Calculated properties

Calculations on PdCoFeMn (#38) ((001) plane strained biaxially by +3%, remaining dimensions unchanged) with PBE yield a net spin moment of 2.22 μB/atom. Calculations on MnP-type NiSi (#62) with PBEsol yield a N(E) within ~0.2 eV of EF of 0.264 states/eV per atom. With PW91, we obtain for Sb4SeTe5 (#12) (uniaxial [100] strain of -0.5%) an energy relative to the unstrained structure of 0.075 meV per atom and a uniaxial normal stress (compression negative) of -0.091 GPa. With LDA, we obtain for Ge3Si (#160) (-0.75% isotropic strain within the (0001) plane) a calculated electronic band gap of 0.36 eV. Calculations on NiBiO3 (#161) with PBE yield a V/N of 11.7 Å³ per atom. Calculations on Ti2RuBiO6 (#146) (under an applied pressure of 5 GPa) with PBEsol yield a N(E) within ~0.2 eV of EF of 0.322 states/eV per atom. With TPSS, we obtain for ZnB2CSi (#31) (under an applied pressure of 6 GPa) a N(E) within ~0.2 eV of EF of 0.151 states/eV per atom. With MACE-MPA-0 (machine-learned potential), we obtain for Co2GeSi2 (#139) an elastic stiffness c44 of 33.77 GPa. Calculations on Ti2RhCu (P4/mmm) with PBEsol yield an E_f of -0.41 eV per atom. Calculations on Nb5C2N3 (R-3m) (at 4 GPa) with PBEsol yield a N(E) within ~0.2 eV of EF of 0.429 states/eV per atom. Calculations on anti-NiAs-type NbN (uniaxial [1-100] strain of +0.8%) with r2SCAN yield a N(E) within ~0.2 eV of EF of 0.297 states/eV per atom, an avg. Fermi velocity vF of 4.222 10⁵ m/s, an energy relative to the unstrained structure of 0.482 meV per atom and a uniaxial normal stress (compression negative) of 2.219 GPa. With PBEsol, we obtain for NbTi5O12 (C2/m) (-2.4% biaxial strain in the (001) plane, other dimensions held) a calculated electronic band gap of 0.00 eV. With PW91, we obtain for AgScO2 (#194) a calculated electronic band gap of 2.18 eV. In the lab, AgScO2 (R-3m) shows an optical gap of 3.8 eV (powder, diffuse reflectance). With PBEsol, we obtain for NiCo2Fe (#123) a net spin moment of 1.60 μB/atom. Calculations on Zn3Cd2S3Se2 (#160) (uniaxial [0001] strain of +1.5%) with r2SCAN yield an energy relative to the unstrained structure of 1.442 meV per atom and a uniaxial normal stress (compression negative) of 1.456 GPa. With revTPSS, we obtain for Zr2ScKO6 (#38) a calculated minimum direct energy gap of 3.850 eV.